Simulation summary

At the SCAN level, rock-salt NaF [Fm-3m] shows a volume of 12 Å³ per atom. When NaF (Fm-3m) is measured, the volume is 12.49 Å³/atom (341 K, diffraction).